First-principles data

We ran r2SCAN+rVV10 on a neutral Mo vacancy (site 3 of 3) in TaMo3Se7Te (space group P3m1) (36-atom cell) and found that its density of states within about 0.4 eV of the Fermi energy is 0.445 states/eV per atom.

When MnP-type iron monoarsenide is calculated with HSEsol (remark: not the ground state), the computed electronic band gap is 0.00 eV. When it is measured, the band gap is 0 eV (metallic, no gap).

When ScAlO3 (space group Pm-3m) is calculated with r2SCAN, the a-axis lattice constant is 3.610 Å, the volumetric mass density is 4.231 g/cm3, the average nearest-neighbor distance is 1.955 Å and the mean Sc–neighbor distance (12 nearest neighbors) is 2.553 Å. When ScAlO3 (perovskite, Pnma) is measured, the density is 4.28 g/cm³.

We ran BEEF-vdW on Zr₆PtPd (space group Pm-3) and found that its density of states within about 0.4 eV of the Fermi energy is 1.161 states/eV per atom.

We ran PBEsol on a (10-10) slab of Hf₂CrB₆ (space group P6/mmm) (4.6 Å film) and found that its spin polarization near EF is -3.12 %.

We ran r2SCAN+rVV10 on a (10-10) slab of MgCu₅ (space group R32) (5.2 Å film) and found that its density of states within about 0.2 eV of the Fermi energy is 0.401 states/eV per atom.

We ran HSE06 on substitutional Se on the S site (site 2 of 3) in Y₃CuGeS₇ (space group P6₃) (1 in 28) and found that its computed largest Eg near the Fermi energy is 2.803 eV and its computed occupied-unoccupied gap is 2.803 eV. As measured, undoped Y3CuGeS7 (hexagonal, P63) has a band gap of 2.12 eV (approximate value).

We ran HSE06 on a (1 0 0) slab of NaAg₂AsO₄ (space group I-42m) (9.9 Å film) and found that its computed direct gap Eg,dir is 2.262 eV.

When a (0 1 0) slab of Sr₂HfTe₄ (space group Pbam) (19.7 Å film) is calculated with HSE06, the average nearest-neighbor distance is 2.984 Å, the height difference between the highest and lowest nuclei in the film is 18.82 Å and the separation of the closest pair of atoms is 2.805 Å.

When substitutional Cl on the S site (next to 3 Cu and 1 Si) in Cu₂SiS₃ (space group Cm) (1 in 18) is calculated with DD-r2SCANH, the computed largest Eg near the Fermi energy is 1.368 eV, the computed occupied-unoccupied gap is 1.368 eV, the total magnetization of the cell is 1 μB and the largest atomic spin magnetic moment is 0.188 μB. Experimentally, undoped Cu2SiS3 (Cc) has a band gap of 2.56 eV (powder).

We ran PBEsol on a (1 0 0) slab of Ag₄Al₅ (space group P-1) (8.1 Å film) and found that its workfunction is 4.17 eV.

When Ti2Ag (space group I4/mmm) is calculated with r2SCAN, the computed electronic band gap is 0.00 eV.

When substitutional Rh on the Ir site in VMnIr₂ (space group P4/mmm) (1 in 16) is calculated with r2SCAN (remark: doubtful), the a-axis lattice constant is 3.868 Å, the c is 3.631 Å, the doped-site bond distance d_avg, averaged over the 12 nearest neighbours is 2.682 Å and the per-atom volume change ΔV/V0 is 0.011 %.

When V₂Mo₅ (space group C2/m) is calculated with MACE-MPA-0 (machine-learned potential), the formation enthalpy is -0.11 eV/atom.

We ran LDA on a neutral Ni vacancy (site 2 of 2) in Pd2Ni2AgIn5 (space group P3m1) (30-atom cell) and found that its density of states within about 0.4 eV of the Fermi energy is 0.432 states/eV per atom.

We ran r2SCAN on substitutional Ti on the Ta site in HfTa₂Nb₃N₆ (space group P-6m2) (1 in 8) and found that its substitutional energy is -1.17 eV.

We ran r2SCAN+SOC on substitutional Sn on the Mg site in Ba₂MgPtO₆ (space group Fm-3m) (1 in 4) and found that its density of states within about 0.4 eV of the Fermi energy is 0.468 states/eV per atom.

We ran HSE06 on a neutral Te interstitial in Y5Ni2Te (space group Fmmm) (32-atom cell) and found that its density of states within about 0.4 eV of the Fermi energy is 0.624 states/eV per atom.

We ran r2SCAN on a neutral interstitial O atom in NbRhP (space group Pnma) (24-atom cell) and found that its greatest distance moved by any host atom is 0.315 Å.

When a (1 1 0) slab of fergusonite lutetium orthoniobate (space group C2/c) (9.3 Å film) is calculated with MACE-MPA-0 (machine-learned potential), the surface energy per unit area is 1.10 J/m².

We ran LDA on a neutral vacancy on the Ti sublattice in Ti₆N₂O (space group P-31m) (27-atom cell) and found that its density of states within about 0.4 eV of the Fermi energy is 0.778 states/eV per atom.

We ran PBEsol on CoAl₂Si₂ (space group C2/m) and found that its formation enthalpy is -0.33 eV/atom.

When a (0 1 0) slab of K₂N₂F (space group C2/m) (7.6 Å film) is calculated with r2SCAN, the computed electronic band gap is 0.00 eV.

When a neutral interstitial O atom in Sr₂MgAu₄Ge₃ (space group P-4m2) (30-atom cell, from the pure elements) is calculated with N12 (remark: doubtful: it includes the strain energy of another functional's geometry), the formation energy E_f is -2.59 eV.